Benchmark for SmRhIn (P-62m)

Volume. Calculations give 21.8 Å³/atom with r²SCAN and 22.24 Å³/atom with PBE. In the lab it is 21.57 Å³/atom (diffraction).